Relaxed structures from a DFT study of interstitial Pd in Ga2O3 (R-3c)

They can include metastable forms and reference structures, such as a clean host or a free molecule. Learned potentials proposed many of the starting structures, and made any amorphous part.

A periodic cell (Ga32O48Pd, charge +3, atomic moments summing to 1 μB), relaxed in r2SCAN:
81
Lattice="-4.9855 -8.6352 0 -9.971 0 0 -4.9855 -2.8784 -8.9624" pbc="T T T"
Ga -14.967 -8.636 -8.63
Ga -12.463 -4.288 -8.626
Ga -7.499 -4.287 -8.636
Ga -9.982 -8.586 -8.358
O -14.145 -7.047 -7.904
O -6.539 -5.787 -7.9
O -14.241 -4.356 -7.893
O -13.987 -10.058 -7.781
O -9.212 -4.429 -7.768
O -11.728 -2.728 -7.766
O -8.965 -10.037 -7.717
O -11.727 -8.798 -7.719
O -16.666 -8.726 -7.738
O -9.232 -7.005 -7.699
O -11.537 -5.686 -7.683
O -6.726 -2.773 -7.741
Ga -12.46 -7.203 -6.979
Ga -7.491 -7.176 -6.954
Ga -9.98 -2.862 -6.97
Ga -4.978 -2.835 -6.964
Ga -14.96 -5.729 -6.814
Ga -12.476 -10.074 -6.353
Ga -17.448 -10.068 -6.34
Ga -9.969 -5.738 -6.331
O -13.212 -8.477 -5.561
O -15.812 -7.118 -5.556
O -15.726 -10.223 -5.535
O -10.726 -10.237 -5.53
O -8.221 -8.481 -5.527
O -10.978 -7.185 -5.531
O -8.21 -5.893 -5.504
O -13.364 -5.789 -5.534
O -5.748 -4.347 -5.511
O -10.693 -4.172 -5.521
O -13.476 -2.887 -5.511
O -8.476 -2.85 -5.533
Ga -14.937 -8.703 -4.754
Ga -12.399 -4.275 -4.75
Ga -9.977 -8.638 -4.716
Ga -7.546 -4.273 -4.729
Ga -4.982 -5.789 -4.405
Ga -12.379 -7.247 -4.117
Ga -7.569 -7.243 -4.097
Ga -9.975 -2.875 -4.112
Ga -4.997 -2.788 -4.098
O -14.163 -7.312 -3.41
O -11.463 -8.671 -3.307
O -6.477 -8.605 -3.323
O -9.267 -7.318 -3.297
O -6.661 -5.704 -3.307
O -11.76 -5.607 -3.321
O -8.974 -4.319 -3.293
O -4.121 -4.338 -3.29
O -11.74 -3.009 -3.309
O -6.72 -3.042 -3.301
O -9.219 -1.299 -3.309
O -4.221 -1.268 -3.3
Ga -9.994 -5.753 -2.485
Ga -7.476 -1.434 -2.482
Ga -2.503 -1.411 -2.489
Pd -5.012 -5.725 -2.045
Ga -14.955 -8.645 -1.909
Ga -9.981 -8.618 -1.859
Ga -12.453 -4.278 -1.887
Ga -7.515 -4.278 -1.847
O -13.226 -8.705 -1.099
O -8.237 -8.749 -1.061
O -10.747 -7.044 -1.06
O -8.447 -5.765 -1.089
O -10.722 -4.456 -1.116
O -8.245 -2.687 -1.101
O -3.294 -2.743 -1.089
O -10.993 -1.42 -1.118
O -5.986 -1.413 -1.048
O -5.715 -7.154 -0.89
O -13.391 -5.649 -0.872
O -5.929 -4.338 -0.77
Ga -9.993 -2.857 -0.457
Ga -12.451 -7.202 -0.191
Ga -7.525 -7.191 -0.196
Ga -4.991 -2.801 -0.179

A periodic cell (Ga32O48Pd, charge +1, atomic moments summing to 1 μB), relaxed in r2SCAN with forces of up to 0.16 eV/Å left:
81
Lattice="-4.9855 -8.6352 0 -9.971 0 0 -4.9855 -2.8784 -8.9624" pbc="T T T"
Ga -14.985 -8.655 -8.653
Ga -9.985 -8.698 -8.652
Ga -7.516 -4.335 -8.655
O -11.433 -5.976 -7.997
O -9.207 -7.131 -7.855
O -14.404 -4.426 -7.902
O -11.612 -2.701 -7.944
O -13.988 -10.065 -7.841
O -8.996 -10.137 -7.795
O -16.718 -8.781 -7.824
O -11.716 -8.826 -7.847
O -14.228 -7.067 -7.843
O -6.554 -5.794 -7.849
O -9.258 -4.482 -7.848
O -6.801 -2.767 -7.828
Ga -12.488 -7.269 -7.051
Ga -7.508 -7.222 -7.01
Ga -9.933 -2.877 -7.027
Ga -5.106 -2.854 -6.983
Pd -12.605 -4.196 -6.817
Ga -9.972 -5.812 -6.469
Ga -12.508 -10.079 -6.43
Ga -17.485 -10.021 -6.379
Ga -15.056 -5.792 -6.436
O -15.742 -10.24 -5.605
O -10.791 -10.203 -5.589
O -13.264 -8.518 -5.613
O -8.285 -8.482 -5.588
O -15.985 -7.229 -5.6
O -11.001 -7.201 -5.619
O -13.311 -5.91 -5.577
O -8.254 -5.903 -5.617
O -10.735 -4.247 -5.587
O -5.752 -4.192 -5.592
O -8.489 -2.895 -5.602
O -13.479 -2.702 -5.334
Ga -15.001 -8.653 -4.785
Ga -10.009 -8.636 -4.779
Ga -7.505 -4.349 -4.8
Ga -12.506 -4.305 -4.46
Ga -12.506 -7.211 -4.211
Ga -7.518 -7.216 -4.179
Ga -9.989 -2.904 -4.194
Ga -5.02 -2.862 -4.13
O -6.531 -8.66 -3.368
O -11.509 -8.629 -3.397
O -14.229 -7.351 -3.363
O -9.251 -7.327 -3.368
O -6.746 -5.654 -3.378
O -9.021 -4.351 -3.38
O -6.762 -3.043 -3.39
O -9.26 -1.321 -3.398
O -11.76 -5.666 -3.304
O -4.048 -4.318 -3.268
O -11.677 -3.036 -3.27
O -4.274 -1.282 -3.31
Ga -7.51 -1.445 -2.713
Ga -9.987 -5.778 -2.527
Ga -5.023 -5.81 -2.524
Ga -2.525 -1.45 -2.525
Ga -14.987 -8.675 -1.95
Ga -9.98 -8.639 -1.951
Ga -7.495 -4.378 -1.974
Ga -12.49 -4.374 -1.799
O -13.208 -8.814 -1.182
O -5.754 -4.525 -1.162
O -8.314 -2.806 -1.213
O -5.939 -1.536 -1.23
O -8.262 -8.79 -1.104
O -10.745 -7.088 -1.132
O -5.755 -7.123 -1.107
O -13.47 -5.83 -1.081
O -8.48 -5.781 -1.119
O -10.741 -4.492 -1.091
O -3.257 -2.778 -1.101
O -10.992 -1.462 -1.128
Ga -12.468 -7.25 -0.286
Ga -7.503 -7.221 -0.3
Ga -4.968 -2.978 -0.323
Ga -10.028 -2.903 -0.301
Ga -7.417 -1.592 -0.074

A periodic cell (Ga32O48Pd), relaxed in r2SCAN with forces of up to 0.24 eV/Å left:
81
Lattice="-4.9855 -8.6352 0 -9.971 0 0 -4.9855 -2.8784 -8.9624" pbc="T T T"
Ga -14.9 -8.667 -8.66
Ga -12.43 -4.36 -8.668
Ga -9.906 -8.648 -8.605
Ga -7.428 -4.348 -8.576
O -8.962 -10.234 -8
O -16.652 -8.789 -7.892
O -9.191 -7.004 -7.92
O -11.604 -2.797 -7.905
O -13.909 -10.087 -7.841
O -11.646 -8.778 -7.8
O -14.165 -7.101 -7.821
O -11.46 -5.773 -7.829
O -6.454 -5.798 -7.796
O -14.154 -4.487 -7.826
O -9.168 -4.462 -7.813
O -6.683 -2.768 -7.809
Ga -12.429 -7.208 -7.002
Ga -7.469 -7.23 -7.016
Ga -9.887 -2.903 -7.008
Ga -4.96 -2.925 -7.001
Ga -17.424 -10.197 -6.709
Ga -12.419 -10.087 -6.407
Ga -14.92 -5.785 -6.401
Ga -9.936 -5.773 -6.432
O -8.649 -8.536 -6.163
O -15.558 -10.261 -5.644
O -10.699 -10.252 -5.561
O -13.167 -8.52 -5.588
O -15.911 -7.219 -5.575
O -10.961 -7.156 -5.587
O -13.198 -5.903 -5.583
O -8.198 -5.913 -5.568
O -10.69 -4.213 -5.586
O -5.71 -4.219 -5.584
O -13.412 -2.946 -5.634
O -8.392 -2.908 -5.596
Ga -14.884 -8.642 -4.753
Ga -10.016 -8.608 -4.797
Ga -12.423 -4.339 -4.762
Ga -7.44 -4.313 -4.766
Pd -7.566 -9.315 -4.59
Ga -12.438 -7.187 -4.175
Ga -9.924 -2.899 -4.185
Ga -4.967 -2.915 -4.16
Ga -7.429 -7.057 -4.073
O -11.454 -8.637 -3.363
O -8.949 -4.34 -3.352
O -14.141 -7.321 -3.335
O -9.203 -7.329 -3.347
O -11.672 -5.635 -3.34
O -6.646 -5.572 -3.323
O -3.956 -4.332 -3.344
O -11.644 -3.028 -3.315
O -6.71 -3.023 -3.347
O -9.191 -1.321 -3.349
O -4.305 -1.439 -3.159
O -6.378 -8.507 -3.065
Ga -9.938 -5.759 -2.522
Ga -4.926 -5.764 -2.484
Ga -7.44 -1.457 -2.547
Ga -2.443 -1.502 -2.325
Ga -9.936 -8.67 -1.919
Ga -14.885 -8.643 -1.851
Ga -12.41 -4.339 -1.937
Ga -7.437 -4.319 -1.915
O -13.145 -8.809 -1.148
O -10.671 -7.087 -1.131
O -5.68 -7.048 -1.063
O -13.392 -5.761 -1.116
O -8.403 -5.782 -1.114
O -10.674 -4.474 -1.102
O -5.703 -4.455 -1.114
O -8.213 -2.771 -1.11
O -3.171 -2.797 -1.051
O -5.949 -1.467 -1.092
O -8.215 -8.794 -1.046
O -10.888 -1.459 -1.026
Ga -12.413 -7.219 -0.402
Ga -7.417 -7.214 -0.274
Ga -9.927 -2.918 -0.257
Ga -4.95 -2.89 -0.305

A periodic cell (Ga32O48Pd, charge +1, atomic moments summing to 1 μB), relaxed in r2SCAN with forces of up to 0.16 eV/Å left:
81
Lattice="-4.9855 -8.6352 0 -9.971 0 0 -4.9855 -2.8784 -8.9624" pbc="T T T"
Ga -14.972 -8.626 -8.668
Ga -12.441 -4.307 -8.676
Ga -7.497 -4.289 -8.666
Ga -9.992 -8.607 -8.492
O -14.183 -7.035 -7.894
O -6.531 -5.796 -7.933
O -14.218 -4.404 -7.93
O -6.765 -2.689 -7.888
O -8.982 -10.054 -7.809
O -13.998 -10.041 -7.83
O -16.69 -8.748 -7.818
O -11.74 -8.732 -7.805
O -9.225 -7.029 -7.802
O -11.488 -5.741 -7.839
O -9.221 -4.424 -7.829
O -11.716 -2.738 -7.817
Ga -5.025 -2.837 -7.062
Ga -12.474 -7.162 -6.991
Ga -7.491 -7.189 -7.002
Ga -9.98 -2.849 -7.011
Ga -14.993 -5.709 -6.739
Ga -17.455 -10.063 -6.399
Ga -12.486 -10.039 -6.425
Ga -9.979 -5.722 -6.418
O -5.933 -4.074 -5.874
O -15.734 -10.192 -5.58
O -10.738 -10.147 -5.609
O -13.234 -8.464 -5.583
O -8.249 -8.485 -5.596
O -15.926 -7.213 -5.61
O -10.964 -7.161 -5.589
O -8.234 -5.876 -5.594
O -13.195 -5.814 -5.624
O -10.719 -4.162 -5.594
O -13.483 -2.869 -5.602
O -8.5 -2.817 -5.609
Ga -9.987 -8.594 -4.773
Ga -7.554 -4.255 -4.82
Ga -12.425 -4.246 -4.756
Ga -14.949 -8.66 -4.736
Pd -5.059 -5.559 -4.384
Ga -12.428 -7.208 -4.153
Ga -7.539 -7.224 -4.169
Ga -9.977 -2.86 -4.182
Ga -4.985 -2.752 -4.208
O -11.465 -8.654 -3.354
O -6.485 -8.611 -3.351
O -9.258 -7.301 -3.359
O -11.737 -5.601 -3.352
O -9.003 -4.299 -3.373
O -6.704 -3.028 -3.405
O -4.214 -1.242 -3.368
O -6.849 -5.681 -3.254
O -3.958 -4.123 -3.294
O -11.687 -2.969 -3.345
O -9.204 -1.343 -3.341
O -14.075 -7.475 -3.205
Ga -9.983 -5.736 -2.54
Ga -7.458 -1.453 -2.543
Ga -2.501 -1.409 -2.535
Ga -4.924 -5.891 -2.168
Ga -7.47 -4.336 -1.952
Ga -14.922 -8.696 -1.911
Ga -9.979 -8.62 -1.94
Ga -12.46 -4.276 -1.931
O -8.202 -2.761 -1.155
O -13.188 -8.789 -1.077
O -8.242 -8.749 -1.131
O -10.738 -7.059 -1.115
O -8.475 -5.748 -1.103
O -10.725 -4.454 -1.145
O -5.745 -4.481 -1.06
O -3.253 -2.722 -1.104
O -5.954 -1.451 -1.13
O -10.968 -1.441 -1.131
O -5.715 -7.136 -1.008
O -13.4 -5.716 -1.023
Ga -9.953 -2.88 -0.439
Ga -12.443 -7.209 -0.259
Ga -7.512 -7.186 -0.287
Ga -4.979 -2.87 -0.287

A periodic cell (Ga32O48Pd, charge +3, atomic moments summing to 1 μB), relaxed in r2SCAN with forces of up to 0.32 eV/Å left:
81
Lattice="-4.9855 -8.6352 0 -9.971 0 0 -4.9855 -2.8784 -8.9624" pbc="T T T"
Ga -14.946 -8.653 -8.604
Ga -9.947 -8.638 -8.616
Ga -12.45 -4.312 -8.625
O -13.931 -10.104 -7.775
O -8.958 -10.053 -7.807
O -16.661 -8.807 -7.793
O -11.691 -8.794 -7.802
O -14.198 -7.056 -7.803
O -9.195 -7.032 -7.783
O -11.433 -5.744 -7.802
O -6.625 -5.683 -7.801
O -14.202 -4.473 -7.828
O -9.049 -4.37 -7.777
O -6.705 -2.901 -7.82
O -11.723 -2.754 -7.805
Ga -7.457 -7.286 -7.021
Ga -12.439 -7.199 -6.99
Ga -4.884 -2.862 -7.022
Ga -10.029 -2.844 -7.002
Ga -7.418 -4.31 -6.661
Ga -17.427 -10.076 -6.384
Ga -12.442 -9.974 -6.368
Ga -14.838 -5.81 -6.384
Ga -10.036 -5.801 -6.368
O -5.703 -4.23 -5.675
O -15.676 -10.219 -5.565
O -10.718 -10.246 -5.593
O -13.229 -8.469 -5.572
O -8.225 -8.485 -5.578
O -15.954 -7.161 -5.594
O -10.956 -7.234 -5.571
O -13.147 -5.892 -5.577
O -8.25 -5.788 -5.564
O -10.665 -4.177 -5.575
O -13.422 -2.886 -5.579
O -8.343 -2.895 -5.571
Ga -14.947 -8.619 -4.757
Ga -9.974 -8.648 -4.757
Ga -12.436 -4.328 -4.751
Pd -7.49 -4.319 -4.311
Ga -7.482 -7.229 -4.155
Ga -4.945 -2.882 -4.176
Ga -12.458 -7.199 -4.131
Ga -9.996 -2.868 -4.115
O -6.463 -8.637 -3.382
O -9.219 -7.29 -3.361
O -4.03 -4.349 -3.37
O -11.737 -3.031 -3.37
O -9.172 -1.315 -3.364
O -4.241 -1.289 -3.384
O -11.475 -8.646 -3.332
O -14.203 -7.322 -3.333
O -11.71 -5.629 -3.32
O -6.607 -2.993 -3.16
O -6.76 -5.73 -3.146
O -9.146 -4.21 -3.04
Ga -2.494 -1.434 -2.718
Ga -4.941 -5.769 -2.462
Ga -7.479 -1.404 -2.464
Ga -10.012 -5.792 -2.447
Ga -14.931 -8.63 -1.943
Ga -9.98 -8.631 -1.944
Ga -12.459 -4.337 -1.935
Ga -7.495 -4.331 -1.674
O -8.199 -8.717 -1.205
O -3.321 -2.761 -1.202
O -10.909 -1.501 -1.21
O -13.215 -8.766 -1.085
O -10.714 -7.083 -1.073
O -13.439 -5.751 -1.073
O -5.732 -7.113 -1.049
O -8.49 -5.774 -1.012
O -5.73 -4.49 -1.03
O -10.788 -4.441 -0.993
O -8.19 -2.718 -1.029
O -5.918 -1.422 -1.047
Ga -12.455 -7.2 -0.279
Ga -7.474 -7.194 -0.266
Ga -9.934 -2.888 -0.29
Ga -4.994 -2.908 -0.275
Ga -2.487 -1.454 -0.122

A periodic cell (Ga76O114Pd, charge +2, atomic moments summing to 1.9 μB), relaxed in r2SCAN:
191
Lattice="7.4783 10.0743 4.4812 12.4638 -1.4392 -4.4812 -4.9855 11.5135 -4.4812" pbc="T T T"
O 8.237 8.503 -7.839
O 5.743 10.196 -7.844
O 8.48 11.487 -7.837
Ga 7.484 10.066 -7.005
Ga 7.471 7.208 -6.436
Ga 4.986 11.471 -6.409
Ga 9.979 11.514 -6.425
O 9.132 4.454 -5.674
O 11.458 5.75 -5.592
O 6.475 5.784 -5.608
O 4.225 7.065 -5.6
O 9.213 7.073 -5.6
O 1.737 8.765 -5.603
O 6.718 8.769 -5.603
O 11.705 8.763 -5.603
O 3.999 10.06 -5.603
O 8.986 10.082 -5.599
O 1.742 11.383 -5.614
O 6.723 11.388 -5.596
O 11.71 11.382 -5.603
O 9.211 13.085 -5.613
O 11.481 14.391 -5.601
O 9.229 15.702 -5.602
O 4.248 13.027 -5.51
O 6.533 14.433 -5.509
Ga 7.392 4.354 -4.788
Ga 12.537 4.376 -4.785
Ga 0.003 8.643 -4.78
Ga 4.983 8.627 -4.771
Ga 9.972 8.663 -4.779
Ga 2.47 12.939 -4.756
Ga 7.499 12.936 -4.752
Ga 12.459 12.954 -4.78
Ga 9.98 17.272 -4.774
Pd 9.971 2.879 -4.479
Ga 12.549 1.404 -4.175
Ga 4.958 5.77 -4.184
Ga 9.961 5.85 -4.175
Ga -2.494 10.084 -4.191
Ga 2.488 10.066 -4.186
Ga 7.477 10.063 -4.18
Ga 12.458 10.072 -4.191
Ga 9.979 14.391 -4.184
Ga 12.464 18.68 -4.183
Ga 4.986 14.39 -3.978
O 8.483 0.007 -3.372
O 13.2 3.026 -3.371
O 5.958 4.319 -3.364
O 3.238 5.628 -3.361
O 8.23 5.6 -3.371
O 13.226 5.632 -3.361
O 5.741 7.32 -3.36
O 10.74 7.359 -3.354
O -1.508 8.65 -3.362
O 3.475 8.635 -3.36
O 8.459 8.624 -3.365
O 13.448 8.641 -3.358
O 0.755 9.944 -3.363
O 5.74 9.934 -3.366
O 10.726 9.949 -3.363
O -1.732 11.643 -3.362
O 3.235 11.634 -3.357
O 8.238 11.634 -3.36
O 13.209 11.641 -3.362
O 0.973 12.953 -3.362
O 10.955 12.952 -3.363
O -1.747 14.266 -3.365
O 8.248 14.251 -3.355
O 13.225 14.258 -3.35
O 10.727 15.961 -3.361
O 15.71 15.956 -3.366
O 8.468 17.271 -3.367
O 13.448 17.261 -3.363
O 10.73 18.58 -3.361
O 10.81 1.302 -3.289
O 8.187 2.937 -3.287
O 10.917 4.393 -3.287
O 0.751 7.326 -3.35
O 5.976 12.932 -3.326
O 3.228 14.262 -3.328
O 5.754 15.977 -3.326
Ga -2.495 7.239 -2.555
Ga 14.925 11.492 -2.556
Ga 4.972 2.878 -2.525
Ga 14.959 2.882 -2.534
Ga 2.494 7.205 -2.536
Ga 7.474 7.194 -2.534
Ga 12.471 7.208 -2.524
Ga -0.003 11.508 -2.537
Ga 4.973 11.481 -2.542
Ga 9.979 11.513 -2.538
Ga 7.512 15.833 -2.54
Ga 12.455 15.828 -2.538
Ga 2.471 15.856 -2.544
Ga 9.972 20.143 -2.536
Ga 9.969 2.878 -2.128
Ga 2.504 4.319 -1.953
Ga 14.951 8.625 -1.954
Ga 12.462 12.947 -1.95
Ga 4.983 -0.009 -1.943
Ga 7.441 4.333 -1.929
Ga 12.499 4.337 -1.926
Ga -0.002 8.641 -1.95
Ga 4.988 8.625 -1.944
Ga 9.964 8.642 -1.942
Ga 2.462 12.946 -1.941
Ga 7.497 12.925 -1.937
Ga -0.008 17.27 -1.944
Ga 4.999 17.301 -1.938
Ga 9.976 17.274 -1.946
O -0.71 4.258 -1.195
O 16.504 11.439 -1.193
O 4.219 12.805 -1.155
O 6.743 14.52 -1.153
O 3.995 15.849 -1.156
O 4.238 1.567 -1.119
O 1.519 2.875 -1.119
O 6.5 2.872 -1.115
O 4.234 4.187 -1.123
O 1.77 5.893 -1.125
O 6.713 5.894 -1.122
O 11.703 5.883 -1.115
O 16.696 5.882 -1.12
O 4.006 7.198 -1.118
O 8.989 7.189 -1.132
O 13.974 7.19 -1.122
O 1.728 8.501 -1.116
O 6.723 8.502 -1.121
O 11.701 8.495 -1.118
O 16.682 8.473 -1.126
O 4.226 10.195 -1.12
O 9.216 10.206 -1.122
O 14.194 10.199 -1.12
O 1.505 11.509 -1.116
O 6.497 11.495 -1.126
O 11.486 11.511 -1.122
O 9.222 12.817 -1.115
O 14.22 12.805 -1.112
O 1.724 14.529 -1.128
O 11.716 14.515 -1.117
O 8.999 15.83 -1.12
O 1.734 17.148 -1.121
O 6.738 17.148 -1.125
O 4.23 18.848 -1.116
O 6.494 20.149 -1.122
O 9.158 4.196 -1.027
Ga 4.985 14.392 -0.5
Ga 2.517 1.423 -0.299
Ga 4.979 5.759 -0.292
Ga 9.973 5.781 -0.272
Ga 17.461 9.983 -0.306
Ga 2.485 10.07 -0.298
Ga 7.483 10.066 -0.298
Ga 12.437 10.059 -0.3
Ga 9.978 14.386 -0.298
Ga 2.493 18.72 -0.299
Ga 4.975 2.882 0.301
Ga 2.518 7.21 0.3
Ga 7.474 7.199 0.296
Ga 12.473 7.198 0.301
Ga 4.986 11.488 0.272
Ga 9.978 11.51 0.291
Ga 14.882 11.456 0.304
Ga 2.472 15.846 0.27
Ga 7.501 15.844 0.274
O 5.797 13.074 1.028
O 3.439 14.351 1.028
O 5.723 15.757 1.029
O 5.733 4.451 1.114
O 3.471 5.758 1.121
O 8.46 5.771 1.125
O 5.74 7.063 1.121
O 10.731 7.073 1.121
O 3.255 8.773 1.12
O 8.232 8.765 1.118
O 13.227 8.769 1.115
O 5.969 10.079 1.13
O 10.948 10.071 1.118
O 3.256 11.385 1.115
O 8.243 11.373 1.119
O 13.185 11.378 1.126
O 10.721 13.082 1.123
O 8.455 14.396 1.116
Ga 4.993 8.629 1.943
Ga 9.966 8.643 1.943
Ga 7.515 12.933 1.927
Ga 4.987 14.395 2.131
Ga 7.482 10.074 2.53
O 6.498 8.645 3.364
O 9.214 9.948 3.358
O 6.728 11.669 3.369

A periodic cell (Ga76O114Pd, charge +4), relaxed in r2SCAN with forces of up to 0.18 eV/Å left:
191
Lattice="7.4783 10.0743 4.4812 12.4638 -1.4392 -4.4812 -4.9855 11.5135 -4.4812" pbc="T T T"
O 8.247 8.495 -7.819
O 5.755 10.221 -7.842
O 8.475 11.485 -7.838
Ga 7.484 10.062 -6.994
Ga 7.461 7.211 -6.418
Ga 4.987 11.493 -6.418
Ga 9.98 11.504 -6.418
O 9.252 4.482 -5.603
O 11.628 5.723 -5.569
O 6.508 5.763 -5.597
O 4.229 7.058 -5.573
O 9.251 7.057 -5.606
O 1.728 8.731 -5.573
O 6.727 8.764 -5.586
O 11.696 8.787 -5.589
O 3.999 10.063 -5.605
O 8.991 10.076 -5.59
O 1.726 11.371 -5.599
O 6.723 11.375 -5.605
O 11.716 11.39 -5.601
O 4.227 13.067 -5.599
O 9.225 13.08 -5.606
O 11.498 14.401 -5.597
O 6.476 14.365 -5.549
O 9.248 15.701 -5.549
Ga 7.466 4.316 -4.773
Ga 4.991 8.635 -4.772
Ga -0.018 8.695 -4.81
Ga 9.969 8.657 -4.754
Ga 2.484 12.946 -4.78
Ga 7.493 12.911 -4.776
Ga 12.477 12.951 -4.78
Ga 10.002 17.305 -4.774
Pd 12.463 4.319 -4.345
Ga 12.469 1.351 -4.165
Ga 4.994 5.757 -4.181
Ga 9.887 5.8 -4.161
Ga -2.496 10.085 -4.18
Ga 2.502 10.089 -4.206
Ga 7.48 10.063 -4.172
Ga 12.466 10.082 -4.184
Ga 4.966 14.36 -4.157
Ga 10.01 14.395 -4.158
Ga 12.473 18.721 -4.174
O 8.465 0.01 -3.353
O 10.736 1.342 -3.378
O 8.237 3.015 -3.376
O 5.957 4.312 -3.358
O 8.197 5.629 -3.356
O 10.748 7.305 -3.374
O 8.464 8.617 -3.358
O 13.447 8.629 -3.375
O 3.487 8.666 -3.365
O 0.761 9.909 -3.356
O 5.749 9.938 -3.352
O 10.732 9.936 -3.351
O -1.729 11.641 -3.357
O 3.245 11.644 -3.365
O 8.243 11.637 -3.354
O 13.224 11.647 -3.368
O 0.98 12.948 -3.368
O 5.964 12.928 -3.357
O 10.958 12.952 -3.35
O 8.242 14.246 -3.396
O -1.746 14.263 -3.375
O 3.243 14.26 -3.35
O 13.223 14.261 -3.364
O 5.72 15.965 -3.395
O 10.75 15.975 -3.355
O 15.681 15.962 -3.366
O 8.471 17.29 -3.394
O 13.447 17.284 -3.353
O 10.729 18.591 -3.353
O 3.209 5.599 -3.334
O 0.781 7.162 -3.333
O 5.721 7.323 -3.337
O -1.468 8.617 -3.332
O 13.174 2.919 -3.2
O 10.895 4.404 -3.199
O 13.32 5.635 -3.199
Ga 7.477 15.834 -2.746
Ga 2.586 7.244 -2.571
Ga -2.58 7.253 -2.57
Ga 9.928 2.837 -2.487
Ga 5.003 2.866 -2.54
Ga 15.015 2.866 -2.485
Ga 7.459 7.198 -2.514
Ga 12.445 7.256 -2.483
Ga 0.001 11.534 -2.539
Ga 4.978 11.497 -2.537
Ga 9.983 11.509 -2.538
Ga 14.939 11.505 -2.539
Ga 2.481 15.826 -2.538
Ga 12.482 15.835 -2.536
Ga 9.971 20.162 -2.539
Ga -0.001 5.76 -2.242
Ga 4.978 0.014 -1.953
Ga 2.483 12.94 -1.957
Ga 7.475 12.92 -1.972
Ga 12.479 12.952 -1.956
Ga 4.959 17.295 -1.967
Ga 10.002 17.285 -1.966
Ga 2.57 4.243 -1.927
Ga 7.46 4.315 -1.938
Ga 5.004 8.647 -1.932
Ga 9.95 8.647 -1.931
Ga 14.96 8.649 -1.938
Ga 0.028 8.741 -1.925
Ga 17.345 12.927 -1.927
Ga 0.02 17.285 -1.933
Ga 12.461 4.319 -1.623
O 6.653 14.508 -1.219
O 9.035 15.78 -1.218
O 6.745 17.209 -1.217
O 4.217 1.584 -1.133
O 1.465 2.895 -1.124
O 6.496 2.87 -1.12
O 4.253 4.186 -1.109
O 9.204 4.182 -1.125
O -0.798 4.334 -1.091
O 1.632 5.778 -1.091
O 6.722 5.886 -1.108
O 11.692 5.919 -1.066
O 16.701 5.896 -1.126
O 3.977 7.17 -1.124
O 8.979 7.201 -1.123
O 13.974 7.208 -1.124
O 1.747 8.457 -1.122
O 6.717 8.503 -1.104
O 11.694 8.517 -1.115
O 16.692 8.507 -1.11
O 4.227 10.194 -1.115
O 9.206 10.218 -1.123
O 14.193 10.209 -1.12
O 1.505 11.496 -1.134
O 6.489 11.522 -1.094
O 11.476 11.531 -1.117
O 16.455 11.495 -1.11
O 4.212 12.794 -1.115
O 14.218 12.826 -1.134
O 9.189 12.85 -1.094
O 1.754 14.52 -1.118
O 11.742 14.524 -1.114
O 4.04 15.844 -1.094
O 1.752 17.145 -1.122
O 4.237 18.847 -1.092
O 6.479 20.178 -1.112
Ga 2.497 1.43 -0.291
Ga 5.003 5.746 -0.274
Ga 9.924 5.767 -0.293
Ga 2.496 10.085 -0.29
Ga 7.472 10.072 -0.294
Ga 12.462 10.088 -0.296
Ga 17.432 10.064 -0.277
Ga 4.943 14.347 -0.336
Ga 10.031 14.38 -0.333
Ga 2.49 18.721 -0.291
Ga 7.476 15.83 -0.155
Ga 4.986 2.872 0.3
Ga 2.569 7.246 0.322
Ga 7.466 7.2 0.31
Ga 12.444 7.232 0.324
Ga 4.979 11.51 0.3
Ga 9.978 11.502 0.276
Ga 14.95 11.512 0.298
Ga 2.478 15.836 0.277
O 5.729 4.448 1.131
O 3.443 5.749 1.106
O 8.449 5.755 1.129
O 5.722 7.071 1.122
O 10.704 7.083 1.125
O 3.267 8.796 1.125
O 8.223 8.764 1.127
O 13.219 8.773 1.132
O 5.972 10.096 1.14
O 10.953 10.079 1.118
O 3.247 11.394 1.123
O 8.253 11.36 1.113
O 13.216 11.386 1.114
O 5.736 13.134 1.146
O 10.694 13.098 1.124
O 3.503 14.416 1.123
O 8.302 14.457 1.147
O 5.873 15.808 1.149
Ga 9.957 8.652 1.945
Ga 7.474 12.853 1.907
Ga 4.998 8.652 1.963
Ga 7.478 10.058 2.543
O 6.497 8.645 3.374
O 9.204 9.953 3.365
O 6.714 11.683 3.354
